First-principles data

hexagonal sodium bismuthide (space group P6_3/mmc, hexagonal) by HSE06 -> computed minimum vertical gap between the valence and conduction bands 0.25 eV; vs experiment: Na3Bi (P63/mmc): band gap 0.3 eV (film, 2 layers, 5 K, scanning tunnelling spectroscopy)
tetragonal Gd2H7Rh11 (space group P4/mmm, tetragonal) by r2SCAN -> volume per atom 11.6 A^3/atom
LiZn2BO4 (space group Pc) by r2SCAN -> volume per atom 9.3 A^3/atom
orthorhombic S3ScY (space group Pnma, orthorhombic) by r²SCAN+rVV10 -> formation energy -2.25 eV per atom
orthorhombic KO6SbW (space group Cmc2_1, orthorhombic) by r2SCAN -> ρ_calc 5.81 g/cm³, ΔE vs. competing phases 64 meV/atom, energy of cohesion 5.16 eV per atom; vs experiment: KO6SbW (pyrochlore-related, Fd-3m): density 5.4886 g/cm³ (powder, calculated from X-ray cell)
trigonal C8K5N8Nb (space group P31m, trigonal) by r2SCAN -> ρ_calc 1.77 g/cm³, energy of cohesion 5.14 eV per atom
triclinic F12Li5Mn3 (space group P1, triclinic) by r²SCAN+U -> magnetic moment 0.20 μB per atom
tetragonal BrCs4Sb (space group I4_1/amd, tetragonal) by the learned potential PET-MAD, at its own relaxed structure and not DFT's -> MLIP-relaxed volume 59.79 A^3/atom, MLFF-predicted E_form after MLFF relaxation -1.011 eV per atom, ML-potential decomposition energy (negative if stable, all structures relaxed with the same potential) 23 meV/atom
rhombohedral Cd3CuKS4 (space group R3m, rhombohedral) by HSEsol -> magnetic moment 0.00 μB per atom
zircon-type lutetium phosphate (space group I4_1/amd, tetragonal) by HSE06 -> computed bandgap 8.10 eV; vs experiment: band gap 8.27 eV (approximate value)
RuMoCl6 (space group C2) by r²SCAN+U+rVV10 -> formation energy -1.01 eV per atom
hexagonal Cu2Lu (space group P6/mmm, hexagonal) by PBE -> compression modulus 86 GPa
layered Li2MnO3 by r²SCAN+U -> formation energy -2.20 eV per atom; vs experiment: formation enthalpy -1230 kJ/mol (powder, quoted experimental value)
orthorhombic F2Hg3 (space group Cmce, orthorhombic) by r²SCAN+D4 -> formation energy -1.06 eV per atom
trigonal lead fluoroberyllate (space group P-3m1, trigonal) by HSE06+D3 -> magnetic moment 0.00 μB per atom
cubic Br6NiRb2 (space group Fm-3m, cubic) by r²SCAN+rVV10 -> magnetic moment 0.00 μB per atom
orthorhombic PRbS3 (space group C222_1, orthorhombic) by HSEsol -> volume per atom 27.2 A^3/atom
monoclinic AlF7Hf (space group P2_1, monoclinic) by TASK -> computed difference between the minimum direct gap and the fundamental gap with the TASK functional 0.01 eV
rhombohedral vanadium(III) fluoride (space group R-3c, rhombohedral) by r²SCAN+U+rVV10 -> formation energy -3.19 eV per atom; vs experiment: formation enthalpy -1263 kJ/mol, or -3.272 eV/atom (quoted experimental enthalpy)
trigonal I7PoTa3 (space group P3m1, trigonal) by r²SCAN+rVV10 -> ρ_calc 7.59 g/cm³, ΔE vs. competing phases 3 meV/atom, energy of cohesion 3.92 eV per atom
monoclinic Fe3MgO10P2 (space group P2_1/c, monoclinic) by r²SCAN+U -> maximum local magnetic moment 3.94 Bohr magnetons, FM stabilisation energy against the most favourable competing order -63 meV per magnetic atom
KScP2O7 (space group P312) by r²SCAN, of the electrons alone -> RI 1.651, linear birefringence 0.015
KLi2Sb (space group R-3m) by r²SCANh -> computed minimum vertical gap between the valence and conduction bands 1.45 eV, ρ_calc 2.60 g/cm³, ΔE vs. competing phases 7 meV/atom
CoFeF6 (space group P2/m), transition: Néel by r²SCAN+U fit to orders -> Weiss temperature θ from a fit to spin-configuration energies -834 K, magnon bandwidth from energy mapping 108 meV, spin-wave velocity (total-energy mapping) 30.6 km s⁻¹
rhombohedral RbS2Y (space group R-3m, rhombohedral) by r²SCAN+rVV10 -> magnetic moment 0.00 μB per atom
monoclinic F7HfY (space group P2_1, monoclinic) by r2SCAN -> computed minimum vertical gap between the valence and conduction bands 7.60 eV
tetragonal indium dibromide (space group I4_1/a, tetragonal) by r2SCAN -> ρ_calc 4.23 g/cm³, ΔE vs. competing phases 24 meV/atom, energy of cohesion 2.61 eV per atom; vs experiment: InBr2 (orthorhombic, Pnna): density 4.22 g/cm³ (298 K)
TiBeBC (space group P-3m1) by r²SCAN+rVV10 -> magnetic moment 0.00 μB per atom
rhombohedral FeO3V (space group R3c, rhombohedral) by r2SCAN -> magnetic moment 0.60 μB per atom; vs experiment: FeO3V (phase not stated): saturation moment per atom 0.03 μB (4.2 K, at 11 kG, weak net moment, vibrating coil magnetometer)
WReCo3Ni3 (space group P-6m2) by r2SCAN -> compression modulus 255 GPa
Li2RhAl (space group F-43m) by PBE -> formation energy -0.48 eV per atom
CoMn2F6 (space group P-31m) by r2SCAN -> magnetic moment 0.00 μB per atom